Simulation summary

Crystal; Symmetry; Method; Remark; Formation enthalpy [eV atom⁻¹]; measured
Zr3Ru3Si2Ge; P-62c; DFT (r2SCAN); -; -1.0; -
TiWMoCo5; Amm2; DFT (r2SCAN); doubtful; 0.1; -
ordered K2Na0.25Li0.75Sb; Imm2; MS0; doubtful: it includes the strain energy of another functional's geometry; -0.5; -
Sc5Bi4Se; Immm; SevenNet-l3i5 (machine-learned potential); -; -0.9; -
TiNi3; Pmmn; hybrid DFT (HSE06); -; -0.4; TiNi3 (hexagonal, P63/mmc): formation enthalpy = -33.5 kcal/mol (298 K)
Co5Ni4; I4/mmm; PET-OMat-S (machine-learned potential); -; 0.0; -
NbRh3B; Pm-3m; PET-MAD-S 1.6 (machine-learned potential); -; -0.4; -
K3NaAg2SbBi; P1; PET-OMat-S (machine-learned potential); -; -0.3; -
Sc5Ag4Si; P4/mmm; r2SCAN+SOC; -; -0.3; -
MgBeZn2Se4; Aem2; DFT-PBEsol; -; -0.8; -
Y2Ag2Al3; C2/m; r2SCAN+rVV10; -; -0.4; -
praseodymium oxysulfide (Pr2O2S); P-3m1; r2SCAN+D4; -; -3.6; formation enthalpy = -1743 kJ/mol (powder, average of compiled experimental values)
C4H12Br4FeP; F-43m; SevenNet-l3i5+D3(BJ) (machine-learned potential); -; -0.4; -
bismuth tantalate (BiTaO4); Cmcm; DFT (LDA); doubtful: it includes the strain energy of another functional's geometry; -2.3; -
Ba2CoAl; R3m; hybrid DFT (HSE06); -; 0.2; -
MgSn4S2Te3; I4/mmm; DFT-PBEsol; -; -0.4; -